Computed values

rhombohedral RuZn2H6 (space group R-3)
functional: r2SCAN meta-GGA
computed VBM–CBM gap: 3.07 eV

triclinic Ca15Ge8SiO32 (space group P1)
functional: r²SCANh
computed VBM–CBM gap: 3.84 eV

monoclinic Li2Al2Te3Se (space group C2)
functional: HSE06+D3
computed VBM–CBM gap: 3.01 eV

hexagonal LiMg2Cu3 (space group P6_3/mmc)
functional: r2SCAN meta-GGA
computed VBM–CBM gap: 0.00 eV

chalcopyrite CuInTe2
functional: r²SCAN+rVV10
computed VBM–CBM gap: 0.45 eV
experiment: band gap 0.95 eV (chalcopyrite, 298 K)

triclinic Ca12Te4O25 (space group P1)
functional: HSE06 hybrid DFT
computed VBM–CBM gap: 4.64 eV

monoclinic Sn3Sb2O8F2 (space group P2_1/c)
functional: HSE06+D3
computed VBM–CBM gap: 2.62 eV

2H-MoSe2 (space group P6_3/mmc)
functional: HSE06 hybrid DFT
computed VBM–CBM gap: 1.60 eV
experiment: band gap 1.2 eV (single crystal, optical absorption)

tetragonal MgCr4Pd5Pt2 (space group P4/mmm)
functional: HSE06 hybrid DFT
computed VBM–CBM gap: 0.00 eV

monoclinic KZn15S15Cl (space group Pm)
functional: r²SCANh
computed VBM–CBM gap: 3.20 eV

triclinic AgZn14Hf13O42 (space group P1)
functional: HSE06 hybrid DFT
computed VBM–CBM gap: 1.83 eV

tetragonal Si3C2S2 (space group P-4m2)
functional: HSE06 hybrid DFT
computed VBM–CBM gap: 1.07 eV

RaWS4 (space group I41/acd)
functional: DD-RSH-CAM with spin-orbit coupling
computed VBM–CBM gap: 3.88 eV

monoclinic KPtGa2 (space group P2_1/c)
functional: HSE06 hybrid DFT
computed VBM–CBM gap: 0.11 eV

tetragonal MgBeSi2P4 (space group I-4)
functional: HSE06 hybrid DFT
computed VBM–CBM gap: 1.96 eV

orthorhombic Zn25Be2S26 (space group Imm2)
functional: HSE06 hybrid DFT
computed VBM–CBM gap: 2.79 eV

Sr11CaGdBi11Cu12S36 (space group Pm)
functional: HSE06 hybrid DFT
computed VBM–CBM gap: 2.25 eV

Ba2Sr2Ga2TiTeO12 (space group R-3m)
functional: DD-r²SCANH with spin-orbit coupling
computed VBM–CBM gap: 3.53 eV

LuSn2NbO6 (space group R3m)
functional: r2SCAN meta-GGA
computed VBM–CBM gap: 2.79 eV

monoclinic CaGe4O9 (space group C2)
functional: HSE06 hybrid DFT
computed VBM–CBM gap: 5.10 eV

Ru5Os3PdPt (space group R3m)
functional: HSE06+D3
computed VBM–CBM gap: 0.00 eV

monoclinic Rb2HfTe3 (space group C2/m)
functional: HSE06 hybrid DFT
computed VBM–CBM gap: 2.12 eV

orthorhombic MgNi2O4 (space group Imma)
functional: r²SCAN+U
computed VBM–CBM gap: 0.98 eV

rhombohedral Rb2CoTe3O12 (space group R-3m)
functional: r²SCANh
computed VBM–CBM gap: 1.83 eV